NiAs-type nickel monotelluride | r²SCAN+rVV10 | average volume per atom: 18 Å^3/atom; vs measured: volume 18.15 Å³/atom (diffraction)
α-Ga2O3 in R-3c, no spin | r²SCAN+rVV10 | average volume per atom: 10 Å^3/atom; vs measured: Ga2O3 (C2/m): volume 10.44 Å³/atom (273 K, diffraction)
NiPd2 in I4/mmm | r2SCAN meta-GGA | average volume per atom: 14 Å^3/atom
Tb2CdGe2 in P4/mbm | r2SCAN meta-GGA | average volume per atom: 22 Å^3/atom
Mn2Fe2O5 in P3m1 | r²SCAN+U+rVV10 | average volume per atom: 11 Å^3/atom
LiLaY2TiO7 in P21 | r2SCAN meta-GGA | average volume per atom: 13 Å^3/atom
La12CoNiSb10Te2 in Pmm2 | r2SCAN meta-GGA | average volume per atom: 33 Å^3/atom
Ti2FeNi in Fm-3m, no spin | r2SCAN meta-GGA | average volume per atom: 13 Å^3/atom
NaWSi2 in I4/mmm | r2SCAN meta-GGA | average volume per atom: 18 Å^3/atom
BaMgVF6 in C2/c | r²SCAN+U | average volume per atom: 14 Å^3/atom
Ti2WO7 in C2/m | r²SCAN+rVV10 | average volume per atom: 13 Å^3/atom
LaMnAlO4 in P3 | r²SCAN+U | average volume per atom: 12 Å^3/atom